Calculated properties

With hybrid DFT (HSE06), we obtain for LaYSeS (Cm) a density of electronic states g(E) within roughly 0.4 eV on either side of the Fermi level of 0.348 states/eV per atom.
With PET-MAD-S 1.6 (machine-learned potential), we obtain for KRbH<sub>2</sub>F<sub>4</sub> (No. 97) a volume of 14 A^3/atom.
With PET-OMat-S (machine-learned potential), we obtain for Rh2Cu3 (C2/m) a volume of 13 A^3/atom.
With DFT-LDA, we obtain for L12 VIr<sub>3</sub> a volume of 14 A^3/atom. Experiment gives it a volume of 13.85 Å³/atom (diffraction).
Calculations on ZnGa6SiN8 (P-42m) with r²SCAN+D3(BJ)-ATM yield a formation enthalpy of -0.7 eV per atom.
Calculations on BePbZn2S4 (I-42m) with B3LYP+SOC yield a bulk modulus B<sub>0</sub> of 59 GPa.
Calculations on La<sub>3</sub>Y<sub>2</sub>Si<sub>2</sub>O<sub>12</sub> (No. 12) with SevenNet-0 (machine-learned potential) yield a volume of 14 A^3/atom.
With optB88-vdW, we obtain for MgZrFe<sub>4</sub> (No. 216) a net magnetization of 1.0 μB/atom.
Calculations on MnP-type WP (+1% uniaxial deformation along [100]) with r²SCAN+SOC yield a volume of 15 A^3/atom. Measurements on unstrained WP (Pnma) find a volume of 14.39 Å³/atom (diffraction).
With DFT (PBEsol), we obtain for beta-Ga<sub>2</sub>Se<sub>3</sub> ((001) biaxial strain, ε = -0.8%) an elastic strain energy of 0.784 meV/atom and an avg. in-plane stress (+ = tension) of -0.661 GPa.
Calculations on ZrCo<sub>2</sub>Sb<sub>2</sub> (No. 139) with MACE-MPA-0 (machine-learned potential) (remark: doubtful: it relaxed to a cell whose proportions differ from the given one's by over 8%) yield a bulk modulus B<sub>0</sub> of 135 GPa.
With DD-r²SCANH, we obtain for KInSiGeO6 (C2) a theoretical band-gap energy of 6.8 eV.
With optB88-vdW, we obtain for SrCaMg2 (C2/m) a density of electronic states g(E) within roughly 0.4 eV on either side of the Fermi level of 0.855 states/eV per atom.
With hybrid DFT (HSE06), we obtain for Cu<sub>4</sub>SiP (No. 166) a C<sub>33</sub> of 181.3 GPa, a C<sub>44</sub> of 38.05 GPa, a ν<sub>VRH</sub> of 0.352, a polycrystalline longitudinal sound velocity of 5.162 km/s, a transverse elastic wave velocity in the polycrystal of 2.464 km/s and a Θ<sub>D</sub> (elastic) of 342.6 K.
Calculations on LaAu<sub>2</sub>ZnGe (No. 119) with DFT (PBEsol) yield a formation enthalpy of -0.6 eV per atom.
Calculations on Ti<sub>3</sub>Au (No. 139) with DFT (r2SCAN) yield a crystal density of 8.481 g/cm^3, a mean distance to the closest neighbouring atom of 2.770 angstrom, an a of 3.917 angstrom, a lattice parameter c of 8.693 angstrom and an average Au-site bond length (12 nearest neighbors) of 2.874 angstrom.
With MACE-MPA-0 (machine-learned potential), we obtain for TiMo4AlC2 (P-6m2) a formation enthalpy of -0.2 eV per atom.
With PET-OMat-S (machine-learned potential), we obtain for Ba2HfS2Se2 (I4/mmm) (+2.4% biaxial strain in the (001) plane, other dimensions held) a lowest q = 0 optical phonon frequency ν<sub>opt</sub> (minus sign if imaginary) of 34.76 1/cm.
Calculations on Sr<sub>3</sub>Lu<sub>2</sub>Ag<sub>2</sub>O<sub>5</sub>Se<sub>2</sub> (No. 139) (lattice parameters set to Sr<sub>3</sub>Sc<sub>2</sub>Ag<sub>2</sub>O<sub>5</sub>Se<sub>2</sub> values) with DFT (r2SCAN) yield a mean distance to the closest neighbouring atom of 2.392 angstrom and an average Lu-site bond length (5 nearest neighbors) of 2.088 angstrom.
With DFT (PBEsol), we obtain for Ga2Al3N3P2 (R3m) (at 5 GPa) a density of electronic states g(E) within roughly 0.2 eV on either side of the Fermi level of 0.115 states/eV per atom.
With SCAN, we obtain for AgInSnTe<sub>2</sub>Se<sub>2</sub> (No. 1) (remark: doubtful: it includes the strain energy of another functional's geometry) a ΔH<sub>mix</sub> relative to AgInSnTe<sub>4</sub> (I-4) and AgInSnSe<sub>4</sub> (I-4) of 6.048 meV/atom.
Calculations on A15 Ta<sub>3</sub>Sn ((001) biaxial strain, ε = -3.6%) with HSE12s yield a theoretical band-gap energy of 0.0 eV. Experimentally, unstrained Ta3Sn (A15, Pm-3n) has a band gap of 0 eV (a metal, no gap).
Calculations on Mg<sub>2</sub>Cd<sub>2</sub>HgSeTe<sub>4</sub> (No. 8) with DFT (PBEsol) yield a lowest q = 0 optical phonon frequency ν<sub>opt</sub> (minus sign if imaginary) of 22.54 1/cm.
Calculations on OsHI<sub>6</sub> (No. 12) (under an applied pressure of 2 GPa) with optB88-vdW yield a volume of 30 A^3/atom.
Calculations on Co3Pt6CuNi2 (C2/m) with MACE-MPA-0 (machine-learned potential) yield a bulk modulus B<sub>0</sub> of 221 GPa.
With SevenNet-0 (machine-learned potential), we obtain for CaLa<sub>2</sub>Hg<sub>3</sub> (No. 123) a polycrystalline shear modulus in the Voigt-Reuss-Hill approximation of 9.65 GPa, a VRH Young's modulus of 26.91 GPa, a C<sub>11</sub> of 50.34 GPa, a C<sub>12</sub> of 39.51 GPa, a C<sub>13</sub> of 38.01 GPa and a C<sub>33</sub> of 52.17 GPa.
Calculations on HfTaF6 (Fm-3m) with DFT (r2SCAN) (remark: doubtful: a missing or small moment may come from starting with too little spin, or none) yield a formation enthalpy of -3.0 eV per atom.
With hybrid DFT (HSE06), we obtain for CdMg<sub>2</sub>SeTe<sub>2</sub> (No. 21) (lattice parameters set to CdMg<sub>2</sub>STe<sub>2</sub> values) a theoretical band-gap energy of 1.7 eV.
Calculations on bronze-phase TiO<sub>2</sub> (+1.5% uniaxial deformation along [001]) with r²SCAN+D3(BJ)-ATM yield a theoretical band-gap energy of 3.2 eV. When TiO2 (TiO2 (B), C2/m) is measured, the band gap is 3.0 eV (n-type).
Calculations on MgZrBi (No. 129) with hybrid DFT (HSE06) yield a volume of 24 A^3/atom.
With DFT-LDA, we obtain for L10 FePt a formation enthalpy of -0.2 eV per atom. Measurements on it find a formation enthalpy of -45.9 kJ/mol (give or take 0.02).
Calculations on LaYMo<sub>2</sub>N<sub>6</sub> (No. 6) (+2.4% uniaxial deformation along [001]) with DFT (PBEsol) yield a theoretical minimum direct energy gap of 1.118 eV.